Computed values

[HSE06] Li₂BiIO₆ (space group Fm3̄m, cubic) (remark: doubtful: two programs disagree under PBEsol): theoretical VBM–CBM gap = 2.32 eV
[r2SCAN] scandium(III) selenide (space group Immm, orthorhombic), -0.5% [010] uniaxial strain: lattice constant a = 3.833 Å, unit-cell parameter b = 5.368 Å, length of lattice vector c = 11.92 Å, crystallographic density Dx = 4.426 g/cm^3, average nearest-neighbor distance = 2.693 Å, minimum first-shell distance around Sc = 2.689 Å; vs lab value: unstrained Sc2Se3 (Sc2S3 type, orthorhombic, Fddd): density 4.55 g/cm³ (298 K)
[optB88-vdW] YMnSi (space group P4/nmm, tetragonal): cell volume per atom = 18.2 Å^3/atom
[PBEsol] ordered ThNI₀.₇₅Br₀.₂₅ (space group I4mm, tetragonal) (remark: without LO-TO splitting): ω_max(Γ) = 658 cm⁻¹
[LDA] ordered Hf₀.₂₅Zr₀.₇₅C (space group Cmmm, orthorhombic): density of states N(E) averaged over approximately EF ± 0.2 eV = 0.146 states/eV per atom
[PET-OMat-S (machine-learned potential)] RbAuTeSe2 (space group C2/c): Debye temperature from elastic constants = 108.9 K
[HSE06] ordered Cd₀.₇₅Zn₀.₂₅Se₀.₇₅Te₀.₂₅ (space group Pm, monoclinic), -0.8% (010) biaxial strain: distance from cadmium to the furthest atom in its first coordination sphere = 2.821 Å, strain perpendicular to the (010) plane = 0.799 %
[r²SCAN+D4] silicon phosphide (space group C2/m, monoclinic), -1.5% [010] uniaxial strain: cell volume per atom = 20.6 Å^3/atom; vs lab value: unstrained SiP (Cmc21): volume 20.64 Å³/atom (293 K, diffraction)
[PBEsol] CdZn3S2Se2 (space group R3m) (remark: without LO-TO splitting): ω_max(Γ) = 319 cm⁻¹
[PET-OMat-S (machine-learned potential)] Cd₃TiRh₄ (space group P4/mmm, tetragonal): softest optical mode frequency at q = 0 (negative if unstable) = 63.72 cm⁻¹
[PBEsol] ordered InPSTe₀.₅Se₂.₅ (space group P1, triclinic): cell volume per atom = 27.3 Å^3/atom
[LDA] gallium(III) selenide (space group I4₁md, tetragonal), -1.2% (001) biaxial strain: E_strain = 1.979 meV per atom, ⟨σ∥⟩ (tension positive) = -1.008 GPa
[PBEsol] MgAl₂B₂O₇ (space group R32, rhombohedral): low-frequency dielectric constant = 5.4
[HSE06] ScAgGaSn (space group Pmmm, orthorhombic): density of states N(E) averaged over approximately EF ± 0.2 eV = 0.305 states/eV per atom, average Fermi velocity = 8.500 10⁵ m/s, isotropic shear modulus μ (Hill approximation) = 38.26 GPa, Hill Young's modulus EH = 98.99 GPa, polycrystalline Poisson's ratio ν (Hill average) = 0.294, vL (polycrystal) = 4.259 km s⁻¹
[r2SCAN] ordered Ta₂Ge₀.₅Si₀.₅ (space group I422, tetragonal): E_form = -0.46 eV/atom
[MACE-MPA-0+D3(BJ) (machine-learned potential)] ZnScGaSe₂STe (space group P1, triclinic): aggregate shear-wave velocity VS = 1.742 km s⁻¹, Debye temperature from elastic constants = 195.8 K